First-principles data

Q: What does SevenNet-l3i5 (machine-learned potential) give for rhombohedral KO3Br (space group R3m)?
A: The volume is 18 Å³/atom.
Measurements on it find a volume of 16.95 Å³/atom (diffraction).